Calculated properties

crystal	symmetry	case	theory	remark	result	observed
Mn$_{12}$Tb$_{2}$B$_{7}$	Pm	-	DFT-PBE	-	a-axis lattice constant 8.993 angstrom; lattice parameter b 3.185 angstrom; lattice parameter c 8.998 angstrom; β (conventional cell) 119.9 deg	-
B2 MgAu	Pm-3m	at 15 GPa	PW91	-	DOS near E$_{F}$ (about ±0.2 eV) 0.264 states/eV per atom; Fermi velocity averaged over the Fermi surface 13.67 10⁵ m/s	-
ScBi2GaO6	R3	-	DFT-PBE	-	V/N 13.3 Å^3/atom	-
PtCo$_{3}$Si$_{4}$	R3	+2% [0001] uniaxial strain, lateral dimensions fixed	LAK	-	DOS near E$_{F}$ (about ±0.2 eV) 0.440 states/eV per atom	-
rorisite (CaFCl)	P4/nmm	-	DFT-PBE	-	a-axis lattice constant 3.905 angstrom; lattice parameter c 6.959 angstrom; ρ$_{calc}$ 2.959 g/cm³; mean nearest-neighbour distance 2.573 angstrom; minimum distance from F to its nearest neighbors 2.370 angstrom; maximum first-shell F–neighbour separation r$_{max}$ 2.370 angstrom	a = 3.894, c = 6.818 Å
Fe$_{2}$N$_{3}$	P$\bar{3}$m1	-	DFT-PBE	-	magnetization M 0.86 μB/atom	-
V$_{2}$TaSi$_{3}$C$_{6}$	P3m1	-	PET-MAD-S 1.6 (machine-learned potential)	-	compression modulus 210 GPa	-
TiSn2S4Se2	-	sheet	DFT (r2SCAN)	doubtful	electron affinity (EA) 5.85 eV	-
Ge$_{3}$Sn	P$\bar{4}$m2	uniaxial strain ε = +1.2% along [110]	DFT-PBE	-	average transverse strain -0.334 %	-
InGa3Al2N6	Cm	-3% biaxial strain in the (001) plane	DFT (LDA)	-	computed E$_{gap}$ 2.09 eV	-
AuPt	R$\bar{3}$m	-	EAM (force field)	-	Voigt–Reuss–Hill shear modulus 45.51 GPa; modulus of elasticity (Hill average) 125.7 GPa; c$_{11}$ 239.7 GPa; c$_{12}$ 130.4 GPa; c$_{13}$ 138.2 GPa; c$_{33}$ 295.5 GPa	-
NaLi3H4	Pmmm	+0.75% biaxial strain in the (100) plane	DFT-PBEsol	-	orientationally averaged effective hole mass (harmonic average) 0.612 mₑ; E$_{strain}$ 0.014 meV per atom; average in-plane normal stress (+ tensile, − compressive) 0.663 GPa	-
cubic LaAlO3	Pm-3m	+2.4% biaxial strain in the (111) plane	DFT-PBEsol	-	a-axis lattice constant 3.818 angstrom; ρ$_{calc}$ 6.386 g/cm³; mean nearest-neighbour distance 2.061 angstrom; minimum distance from O to its nearest neighbors 1.909 angstrom; maximum first-shell O–neighbour separation r$_{max}$ 1.909 angstrom; strain perpendicular to the (111) plane -1.099 %	unstrained LaAlO3 (perovskite, Pm-3m): a = 3.79 Å (cubic perovskite cell); unstrained LaAlO3 (pseudocubic perovskite, R-3c): density 6.51 g/cm³ (single crystal, 298 K)
tetragonal Mn$_{2}$Sb	P4/nmm	(001) in-plane biaxial strain of -0.8%	DFT-PBE	-	DOS near E$_{F}$ (about ±0.4 eV) 0.843 states/eV per atom; maximum spin magnetic moment on a single atom 3.257 μ_B; E$_{strain}$ 0.998 meV per atom; average in-plane normal stress (+ tensile, − compressive) -1.406 GPa	unstrained Mn2Sb (Cu2Sb type, P4/nmm): ordered moment 3.9 μB (for Mn, Mn2 site, antiparallel to Mn1)
W6Mo	Fmmm	+1.5% uniaxial strain along [010]	EAM (force field)	-	V/N 16.0 Å^3/atom	-
Ba4PbTi5O15	P4/mmm	+2.25% biaxial strain in the (001) plane	DFT-PBE	-	V/N 13.3 Å^3/atom	-
SnSi$_{4}$Ge$_{5}$	I$\bar{4}$m2	-	DFT-PBE	doubtful: the gap is so narrow that the bands may be inverted	orientationally averaged effective hole mass (harmonic average) 0.091 mₑ	-
HfTiW2Si4	Pmm2	-	DFT (r2SCAN)	-	ρ$_{calc}$ 9.441 g/cm³; mean nearest-neighbour distance 2.576 angstrom; a-axis lattice constant 3.020 angstrom; lattice parameter b 7.865 angstrom; lattice parameter c 5.231 angstrom; ⟨d⟩ from the W site to its 6 NNs 2.553 angstrom	-
GeSiO$_{4}$	Imm2	-	SevenNet-0+D3(BJ) (machine-learned potential)	-	ΔE vs. P$\bar{4}$21m order 4.042 meV per atom	-
SnPbO$_{3}$	Pm$\bar{3}$m	lattice parameters set to PbTiO$_{3}$ values	vdW-DF-C09	-	orientationally averaged effective hole mass (harmonic average) 0.614 mₑ	-
CdCo$_{4}$Fe$_{2}$Si	R$\bar{3}$m	lattice parameters set to Fe$_{2}$Co$_{4}$ZnSi values	DFT-PBEsol	-	magnetization M 1.24 μB/atom	-
PtZrGe	F$\bar{4}$3m	-	DFT (LDA)	without LO-TO splitting	highest-frequency Γ mode without LO–TO splitting 218 cm⁻¹	-
Ni$_{3}$PdGe$_{2}$Si$_{2}$	Pm	-	DFT-PBE	doubtful: it includes the strain energy of another functional's geometry	formation enthalpy -0.38 eV/atom	-
Zn$_{2}$Mg$_{3}$Se$_{5}$	I4/mmm	-	PBE+D3(BJ)	doubtful: the gap is so narrow that the bands may be crossed or inverted	computed direct gap E$_{g}$,dir 0.457 eV	-